Simulation summary

BaSrTi2O6 (BST50) [P4mm, #99] (under uniaxial strain of +2.4% in the [100] direction) was studied in DFT (PBE), where its softest optical mode frequency at q = 0 (negative if unstable) equals -221.3 cm-1.
GeN4SiZn2 [P2_1, #4] (under uniaxial strain of -3% in the [100] direction) was studied in MACE-MPA-0 (machine-learned potential), where its cell volume per atom equals 11.1 Å³/atom.
Ge4Nb3Sb2Sn2Ta [I4mm, #107] (at the lattice parameters of Bi2TaNb3Ge4Sb2) was studied in DFT (PBEsol), where its DOS near EF (about ±0.4 eV) equals 0.350 states/eV per atom.
Within DFT (PBE), As2NiSn [R3m, #160] (under uniaxial strain of +2% in the [11-20] direction) is found to have a cell volume per atom of 23.6 Å³/atom.
AuPt [Pm-3m, #221] was studied in PBE+rVV10L, where its DOS near EF (about ±0.2 eV) equals 0.745 states/eV per atom and its mean carrier speed at the Fermi energy equals 4.332 10⁵ m/s.
Within DFT (r2SCAN), Mg2Cu [Fddd] (+1% uniaxial strain along [010]) is found to have a longest Mg bond length in the first coordination shell of 3.391 Å and an average transverse strain of -0.205 %.
Within DFT (PBE), PtCoNi2Si8 [P4mm] is found to have a DOS near EF (about ±0.4 eV) of 0.218 states/eV per atom.
Within DFT (PBEsol), S2Se2SiSn [C2, #5] is found to have a lattice constant a of 8.158 Å, a b-axis lattice constant of 9.448 Å, a unit-cell parameter c of 5.693 Å, a density of 3.864 g/cc, a mean NN distance of 2.232 Å and an angle β between the conventional lattice vectors a and c of 133.8 °.
Cd4S3Te [Amm2] (+2% biaxial strain in the (010) plane) was studied in Stillinger-Weber (force field), where its cell volume per atom equals 27.7 Å³/atom.
Within MACE-MPA-0 (machine-learned potential), Chevrel-phase Mo6NaSe8 ((10-10) biaxial strain, ε = +1%) is found to have a strain-induced change in total energy of 0.931 meV atom⁻¹ and a mean in-plane stress (negative in compression) of 0.682 GPa.
GaN6Sc5 [C2/m, #12] was studied in DFT (r2SCAN), where its mean distance between the gallium site and the 6 closest atoms equals 2.211 Å.
Within DFT (PBEsol), famatinite-type AlAs4Ga3 ((100) biaxial strain, ε = +1%) (remark: without LO-TO splitting) is found to have an ω_max(Γ) of 351 cm-1.
MoN2Ti [P6_3/mmc, #194] ((0001) biaxial strain, ε = -1%) was studied in PET-OMat-S (machine-learned potential) (remark: without LO-TO splitting), where its ω_max(Γ) equals 618 cm-1.
Within PBE+D3(BJ), AuBr (gold(I) bromide) [P4_2/ncm, #138] ([100] axis strained by +2%, remaining dimensions unchanged) is found to have a strain-induced change in total energy of 0.796 meV atom⁻¹ and a uniaxial stress (+ tensile, − compressive) of 0.503 GPa.
Within RPBE, wurtzite GaN [P63mc] (on the lattice of AlN) is found to have a theoretical band-gap energy of 2.53 eV. Experiment gives unstrained GaN (2H, P63mc) a band gap of 3.39 eV (300 K).
thortveitite-type yttrium disilicate (under uniaxial strain of +1.5% in the [010] direction) was studied in DFT (PBE) (remark: without LO-TO splitting), where its ω_max(Γ) equals 1047 cm-1.
Ga6WZr [C2/m, #12] ((010) biaxial strain, ε = +2%) was studied in vdW-DF-cx, where its DOS near EF (about ±0.2 eV) equals 0.335 states/eV per atom.
InN4Sc2Y [P4mm, #99] (-2.25% (001) biaxial strain, out-of-plane dimension fixed) was studied in GW (G₀W₀@PBE), where its theoretical band-gap energy equals 1.16 eV.
Within SCAN, Hg3Cd3Sb4 [P-42m] (at 6 GPa) (remark: doubtful) is found to have a DOS near EF (about ±0.2 eV) of 0.273 states/eV per atom.
A 2D slab of Mo2NbSe8Ta was studied in DFT-LDA, where its work function Φ equals 5.73 eV.
Within RPBE+D3, Hg2Te3Zn [C2, #5] ((001) biaxial strain, ε = +2%) is found to have a hole effective mass (harmonic mean over directions) of 0.531 m_e, a strain-induced change in total energy of 3.013 meV atom⁻¹ and a mean in-plane stress (negative in compression) of 0.778 GPa.
SiO2 (silica) [C222_1, #20] (under uniaxial strain of +3% in the [001] direction) was studied in LAK, where its cell volume per atom equals 15.1 Å³/atom. Experiment gives unstrained SiO2 (C2221) a volume of 15.08 Å³/atom (diffraction).
Sr2CdFeO4 [I4/mmm] was studied in BLYP (remark: doubtful), where its DOS near EF (about ±0.2 eV) equals 0.587 states/eV per atom and its spin polarization near the Fermi level equals -72.07 %.
BaTiS3 (barium titanium sulfide) [Pm-3m, #221] was studied in SCAN, where its ΔHf equals -1.89 eV atom⁻¹.
Within DFT (PBE), H2ScTa [Pmmm, #47] is found to have a DOS near EF (about ±0.2 eV) of 0.371 states/eV per atom and a mean carrier speed at the Fermi energy of 3.533 10⁵ m/s.
AlIn4Sb5 [Imm2, #44] (under 2 GPa) was studied in PET-OMAD-S (machine-learned potential), where its cell volume per atom equals 32.0 Å³/atom.
Within SevenNet-l3i5 (machine-learned potential), MgCa2TeO6 [Fm-3m] is found to have a cell volume per atom of 12.3 Å³/atom.
ScN (scandium nitride) [F-43m, #216] (at the lattice parameters of InN) was studied in DFT (PBE) (remark: without LO-TO splitting), where its ω_max(Γ) equals 410 cm-1. Measurements on ScN (Fm-3m) find a highest zone-centre phonon of 340.7 cm⁻¹ (film, spectroscopic ellipsometry).
rock-salt hafnium nitride [Fm-3m, #225] was studied in optB88-vdW, where its cell volume per atom equals 11.8 Å³/atom. Experimentally, it has a volume of 11.53 Å³/atom (diffraction).
A sheet of WMoS4 (+1% biaxial strain in its plane) was studied in rev-vdW-DF2, where its softest optical mode frequency at q = 0 (negative if unstable) equals 142.2 cm-1.
YScGa4N6 [Cm] (+0.8% biaxial strain in the (100) plane) was studied in DFT (PBEsol), where its theoretical minimum direct band gap equals 2.720 eV.
Within WC, SiSn [Pmma, #51] (remark: without LO-TO splitting) is found to have an ω_max(Γ) of 408 cm-1.